{"compound": "Ta₂NbSi", "space_group": "No. 40", "method": "optB88-vdW", "remark": "doubtful: the cell and its end members may not have kept one structure", "energy of mixing from Nb3Si and Ta3Si in the Pm-3n structure [meV/atom]": 2.944}
{"compound": "Pd₂AgSn₂", "space_group": "No. 164", "method": "SOGGA", "volume [Å³/atom]": 19}
{"compound": "CdHgZn₂S₄", "space_group": "No. 111", "method": "PET-OMAD-S (machine-learned potential)", "bulk modulus [GPa]": 67}
{"compound": "In₂AlNSb₂", "space_group": "No. 156", "method": "r2SCAN-L", "calculated band gap [eV]": 0.0}
{"compound": "barium calcium tungstate (Ba₂CaWO₆)", "space_group": "No. 12", "method": "HISS+SOC", "volume [Å³/atom]": 15, "expt.": "Ba2CaWO6 (I4/m): volume 14.76 Å³/atom (diffraction)"}
{"compound": "GaBNAs", "space_group": "P-6m2", "system": "-1% biaxial strain in the (0001) plane", "method": "GW (G0W0 from r2SCAN)", "calculated smallest direct gap [eV]": 0.584}
{"compound": "Fr₂TlInCl₆", "space_group": "No. 225", "method": "PBEsol+D3(BJ)-ATM+SOC", "hole mass (harmonic mean over directions) [m_e]": 0.607, "shear modulus (Hill average) [GPa]": 8.67, "Young's modulus (Hill average) [GPa]": 23.30, "elastic constant C11 [GPa]": 54.16, "elastic constant C12 [GPa]": 10.37}
{"compound": "alpha-NaFeO2-type SrHfN₂", "system": "+2% biaxial strain in the (0001) plane", "method": "SCAN", "calculated band gap [eV]": 0.7}
{"compound": "BiFeB2O6", "space_group": "R-3", "method": "HSE06", "remark": "not the ground state", "calculated band gap [eV]": 3.0}
{"compound": "Ru₂AlCu", "space_group": "No. 166", "method": "PET-OMat-S (machine-learned potential)", "volume [Å³/atom]": 14}
{"compound": "ScInAl₂N₄", "space_group": "No. 82", "method": "r²SCAN", "remark": "doubtful", "hole mass (harmonic mean over directions) [m_e]": 1.580}
{"compound": "1T-palladium diselenide", "system": "at 15 GPa", "method": "LDA", "volume [Å³/atom]": 17, "expt.": "PdSe2 (Pbca) at ambient pressure: volume 21.20 Å³/atom (diffraction)"}